formula	space group	system	method	remark	result	experimental value
TaS2 (tantalum disulfide)	R-3m, #166	at 2 GPa	r²SCAN	-	density of states within about 0.2 eV of the Fermi energy 0.488 states/eV per atom; Fermi velocity averaged over the Fermi surface 5.450 10⁵ m/s	-
Ca3YPt4	I4/mmm	+1.5% uniaxial strain along [001], other dimensions held	r2SCAN+D3(BJ)	-	density of states within about 0.2 eV of the Fermi energy 0.300 states/eV per atom; strain energy 1.999 meV per atom; axial stress under uniaxial loading (tensile positive) 2.036 GPa	-
ZnHg2Pb2Te5	I-4m2, #119	on the lattice of Cd2Hg2ZnTe5	r²SCAN	-	CBM effective mass 0.41 m0	-
ZrSe2O6	P-3m1, #164	-1.5% biaxial strain in the (0001) plane	rev-vdW-DF2	-	CBM effective mass 0.92 m0	-
BaZrO3 (barium zirconate)	R-3, #148	-	PET-OMat-S (machine-learned potential)	-	elastic stiffness constant C44 29.96 GPa; νH 0.333; polycrystalline longitudinal sound velocity 5.138 km/s; vt (polycrystal) 2.573 km/s; Debye temperature from elastic wave velocities 335.4 K	BaZrO3 (Pm-3m): Poisson's ratio = 0.31, Debye temperature = 544 K (from elastic constants, ultrasonic pulse echo)
Al2Fe3Ti	P4/mmm, #123	-2.4% biaxial strain in the (001) plane	MN15-L	doubtful	calculated VBM–CBM gap 0.00 eV	-
Ag8CuSn3	P3m1	-	r²SCAN	-	formation enthalpy 0.17 eV/atom	-
PdNa2S2	Cmc2_1, #36	-	r²SCAN	-	density 3.633 g/cm^3; average nearest-neighbor distance 2.564 Å; a 3.551 Å; lattice parameter b 10.29 Å; unit cell dimension c 10.83 Å; mean radius of the first coordination shell around the sodium site 3.241 Å	-
Sb2Si3S9	P6_3/m, #176	+1% biaxial strain in the (0001) plane	r2SCAN+D3(BJ)	-	orientationally averaged effective hole mass (harmonic average) 2.326 m0; strain energy 0.772 meV per atom; average of the two in-plane principal stresses (tension taken as positive) 0.528 GPa	-
SnTa2S4Se2	P3m1, #156	-	r2SCAN+rVV10	doubtful: it includes the strain energy of another functional's geometry	formation enthalpy -0.80 eV/atom	-
Sb4SSe3Te2	R3m, #160	-	rev-vdW-DF2	doubtful: the gap is so narrow that the bands may be inverted	CBM effective mass 0.47 m0	-
Ni4YB	P6/mmm, #191	+0.5% biaxial strain in the (0001) plane	r²SCAN	-	average volume per atom 12.2 Å3/atom	-
V5MgO12	C2, #5	+1% uniaxial strain along [100]	GGA-PBEsol	-	average volume per atom 13.2 Å3/atom	-
MoO3-II	P21/m	-1.5% biaxial strain in the (001) plane	LDA	-	strain energy 5.651 meV per atom; average of the two in-plane principal stresses (tension taken as positive) -5.032 GPa	-
WPO4	Cmcm	at 15 GPa	r²SCAN	-	average nearest-neighbor distance 1.608 Å	-
Sn2MgO3	C2/m, #12	-	r2SCAN+rVV10	-	calculated minimum vertical band gap 2.323 eV	-
Ca2Ir2Al	Immm	-0.75% uniaxial strain along [001]	r²SCAN	-	a 3.970 Å; lattice parameter b 5.707 Å; unit cell dimension c 9.002 Å; density 8.004 g/cm^3; average nearest-neighbor distance 2.712 Å; shortest Ir–neighbor distance in the first coordination shell 2.518 Å	-
Ge7C	P-43m, #215	+0.8% biaxial strain in the (111) plane	r²SCAN	-	a 5.432 Å; density 5.394 g/cm^3; average nearest-neighbor distance 2.238 Å; shortest Ge–neighbor distance in the first coordination shell 2.116 Å; longest Ge bond length in the first coordination shell 2.441 Å; out-of-plane strain ε⊥ for the (111) orientation -0.323 %	-
NiCoRh4Zr2	Cmmm, #65	-	MACE-MPA-0 (machine-learned potential)	-	average volume per atom 15.0 Å3/atom	-
Ru2CeAs2	I4/mmm, #139	-	HSE	-	net magnetic moment μ 0.18 μB/atom	saturation moment per atom = 0.234 μB (powder, in a saturating field, along c, 2 K, high-field magnetisation along the easy axis)
8H-silicon carbide	-	-0.8% biaxial strain in the (11-20) plane	mBJ	-	CBM effective mass 0.42 m0	unstrained SiC (6H, P63mc): electron mass = 0.61 m_e
SnAg2Mn	Fm-3m, #225	-	OFR2	-	density of states within about 0.2 eV of the Fermi energy 0.293 states/eV per atom; Fermi velocity averaged over the Fermi surface 7.893 10⁵ m/s; electron spin polarization in an energy window around EF -30.76 %; maximum spin magnetic moment on a single atom 4.013 Bohr magnetons	-
MgLa2CoCu	P4/mmm	-	SCAN	doubtful: it includes the strain energy of another functional's geometry	formation enthalpy 0.05 eV/atom	-
CdHfO3	R-3	on the lattice of CaHfO3	GGA-PBEsol	-	calculated minimum vertical band gap 2.981 eV	-
La2SiO5 (lanthanum oxyorthosilicate)	C2/c, #15	+3% biaxial strain in the (001) plane, other dimensions held	GGA-PBEsol	-	lowest Γ-point phonon frequency excluding acoustic modes (imaginary reported as negative) 61.09 1/cm; one-third of the trace of the high-frequency dielectric tensor 3.529; orientationally averaged refractive index in the long-wavelength limit 1.879	unstrained La2SiO5 (P21/c): refractive index = 1.875 (at 589 nm, greatest principal value)
Y4SnSbS2	P2/m	-	HSE	-	Debye temperature from elastic wave velocities 318.5 K	-
antiperovskite tetracobalt nitride	-	-	LDA	-	average volume per atom 9.7 Å3/atom	-
PdTl2F3Br	Amm2, #38	+4.5% shear strain between [001] and [100]	GLLB-SC	doubtful: the differences between the cells may be largely numerical noise or rounding	CBM effective mass 1.47 m0	-
high quartz (silica)	-	+1.6% uniaxial strain along [0001], other dimensions held	GLLB-SC	doubtful	orientationally averaged effective hole mass (harmonic average) 3.941 m0	-
monoclinic gallium(III) selenide	-	+3.6% shear strain between [100] and [010]	GGA-PBEsol	-	CBM effective mass 0.13 m0	-
GaAl2WHf2	C2/m, #12	-	MS-B86bl	-	density of states within about 0.2 eV of the Fermi energy 0.605 states/eV per atom	-
Sn5Fe	I4/mcm, #140	-	HSE12	-	density of states within about 0.4 eV of the Fermi energy 0.443 states/eV per atom; electron spin polarization in an energy window around EF -3.67 %; maximum spin magnetic moment on a single atom 3.403 Bohr magnetons	-